First-principles data

We ran GGA-PBEsol on normal spinel Al2NiO4 and found that its lattice constant a is 8.069 angstrom. Experiment gives it a = 8.046 Å (spinel, X-ray diffraction). When oxygen replacing phosphorus (O_P) (next to 3 Hf and 3 Ti) in Bi2TiHf3P2 (P3m1) (25% O doping) is calculated with r²SCAN, the lattice constant a is 3.732 angstrom, the unit-cell edge length c is 13.15 angstrom, the mean distance between the dopant and its 6 nearest neighbours is 2.363 angstrom and the relative variation of the volume per atom is -3.938 %. When selenium replacing sulfur (Se_S) in anhydrite III (CaSO4) (P6422) (1 out of 6) is calculated with r²SCAN, the lattice constant a is 7.011 angstrom, the unit-cell edge length c is 6.336 angstrom, the mean distance between the dopant and its 4 nearest neighbours is 1.638 angstrom and the relative variation of the volume per atom is 1.856 %. We ran r2SCAN+D3(BJ) on bismuth replacing tellurium (Bi_Te) (site 1 of 4) in NbTaZr2Te8 (P-3m1) (1 out of 24) and found that its lattice constant a is 3.834 angstrom, its unit-cell edge length c is 26.94 angstrom, its mean distance between the dopant and its 3 nearest neighbours is 2.924 angstrom and its relative variation of the volume per atom is -0.458 %. We ran r²SCAN on RuCa2Si2 (C2/m) and found that its lattice constant a is 10.90 angstrom, its b-axis lattice constant is 4.289 angstrom, its unit-cell edge length c is 10.31 angstrom, its volumetric mass density is 3.797 g cm⁻³, its ⟨d_NN⟩ is 2.636 angstrom and its β (conventional cell) is 120.6 degrees. We ran GGA-PBEsol on manganese replacing scandium (Mn_Sc) in CdSc2Se4 (I41/amd) (1 out of 8) and found that its lattice constant a is 7.878 angstrom, its unit-cell edge length c is 11.07 angstrom, its mean distance between the dopant and its 6 nearest neighbours is 2.564 angstrom and its relative variation of the volume per atom is -1.373 %. When TaS2 (R-3m) is calculated with r2SCAN+D3(BJ), the lattice constant a is 3.362 angstrom and the unit-cell edge length c is 36.04 angstrom. In experiments on it, a = 3.335, c = 35.85 Å (6R). When InP is calculated with r²SCAN, the lattice constant a is 5.905 angstrom. When InP (F-43m) is measured, a = 5.88 Å (diffraction). We ran r²SCAN on As substituting for Si (next to 3 Ge and 1 Si) in SnGe7Si4 (Pm) (25% As) and found that its lattice constant a is 6.994 angstrom, its b-axis lattice constant is 4.077 angstrom, its unit-cell edge length c is 9.774 angstrom, its mean distance between the dopant and its 4 nearest neighbours is 2.480 angstrom and its relative variation of the volume per atom is 2.337 %. When Ru6MoNb (P4/mmm) is calculated with r²SCAN, the lattice constant a is 3.849 angstrom and the unit-cell edge length c is 7.703 angstrom. When Ge substituting for Ga (site 3 of 4) in Ga2AsSb (Pmn21) (1 in 16) is calculated with r²SCAN, the lattice constant a is 4.184 angstrom, the b-axis lattice constant is 16.78 angstrom, the unit-cell edge length c is 5.912 angstrom, the mean distance between the dopant and its 4 nearest neighbours is 2.592 angstrom and the relative variation of the volume per atom is 1.062 %. We ran r²SCAN on CuY3SiS7 (P63) and found that its lattice constant a is 9.888 angstrom and its unit-cell edge length c is 5.702 angstrom. Experimentally, CuY3SiS7 (P63) has a = 9.84 Å (hexagonal).